DFT (LDA) run on LaCu3Ni2 (Cmmm, #65) finished: volume = 14.1 Å³/atom
SevenNet-0 (machine-learned potential) run on tetragonal SrTiO3 (I4/mcm) finished: volume = 12.3 Å³/atom; vs measured: volume = 11.84 Å³/atom (diffraction)
DFT-r2SCAN run on Sr2ZrTiO6 (Fm-3m, #225) finished: volume = 13.0 Å³/atom
DFT-PBEsol run on CsAg3S2 (C2/m, #12) finished: volume = 23.1 Å³/atom; vs measured: volume = 24.09 Å³/atom (diffraction)
DFT-PBEsol run on carbon (R-3, #148) finished: volume = 5.5 Å³/atom; vs measured: C (Fd-3m): volume = 5.67 Å³/atom (323 K, diffraction)
PET-OMat-S (machine-learned potential) run on Ta2CP (P4/mmm, #123) finished: volume = 13.9 Å³/atom
vdW-DF-cx run on SrCd2PSb (P3m1) finished: volume = 26.8 Å³/atom
GFN1-xTB (tight binding) run on SnGeSi6 (Cm, #8) finished: volume = 23.2 Å³/atom